According to SevenNet-0 (machine-learned potential), tetragonal MoO6W (P4mm, no. 99) (at 3 GPa) has a volume of 14.3 A^3/atom.
According to PBE+U, monoclinic CoGe3NaO8 (Pc, no. 7) has a volume of 15.3 A^3/atom.
At the DFT-LDA level, Ca4BiI5 (I4/mmm) shows a volume of 38.6 A^3/atom.
According to MACE-MPA-0 (machine-learned potential), monoclinic CNNbTa (Cm, no. 8) has a volume of 11.0 A^3/atom.
At the MACE-MPA-0 (machine-learned potential) level, tetragonal HfN2Ta (P4/mmm, no. 123) shows a volume of 11.3 A^3/atom.
According to DFT (PBE), bcc cobalt has a volume of 11.0 A^3/atom. Experimentally, Co (Fm-3m) has a volume of 11.17 Å³/atom (diffraction).
At the SevenNet-0 (machine-learned potential) level, cubic HfNbO6Pb2 (Fm-3m, no. 225) shows a volume of 14.1 A^3/atom.
At the MACE-MPA-0 (machine-learned potential) level, tetragonal BiNaO6Ru2 (P4mm, no. 99) shows a volume of 12.8 A^3/atom.
At the DFT (PBEsol) level, CuPt-ordered AsIn2Sb shows a volume of 31.3 A^3/atom.
According to PET-MAD-S 1.6 (machine-learned potential), orthorhombic AlBiN3Y (Imm2, no. 44) (at 4 GPa) has a volume of 13.0 A^3/atom.
According to LAK, hexagonal HfMoN2 (P-6m2, no. 187) has a volume of 11.2 A^3/atom.
According to DFT (PBEsol), orthorhombic ruthenium diselenide (Pnnm, no. 58) has a volume of 18.0 A^3/atom. Experiment gives RuSe2 (Pa-3) a volume of 17.41 Å³/atom (diffraction).
According to MACE-MPA-0 (machine-learned potential), FeCoPtNi (Pmmm) has a volume of 12.6 A^3/atom.
According to PET-OMat-S (machine-learned potential), hexagonal MnNiP (P-62m, no. 189) (+0.8% biaxial strain in the (11-20) plane) has a volume of 11.4 A^3/atom.
According to Stillinger-Weber (force field), cubic zinc sulphide (at 4 GPa) has a volume of 19.0 A^3/atom. As measured, ZnS (F-43m) at ambient pressure has a volume of 19.09 Å³/atom (diffraction).
At the AM05 level, tetragonal Al2AsP (P-4m2, no. 115) shows a volume of 21.7 A^3/atom.